SmTl (P4/mmm): calculated and measured properties

### Volume
| source | value | notes |
|---|---|---|
| DFT-PBE | 28.72 Å³/atom | calculated |
| DFT-r2SCAN | 28.11 Å³/atom | calculated |
| r2SCAN+rVV10 | 27.73 Å³/atom | calculated |
| expt. | 27.63 Å³/atom | diffraction |